DFT results

MS2 predicts that AgHf in P4/nmm, no. 129 has a lattice parameter a of 3.391 Å and a lattice constant c of 6.544 Å.

revPBE+D3 predicts that Mn₂CaO₄ marokite has a lattice parameter a of 3.185 Å, a b-axis lattice constant of 9.934 Å and a lattice constant c of 9.692 Å. Experiment gives it a = 3.127, b = 9.899, c = 9.627 Å (2 K, diffraction, on the paper's own axes).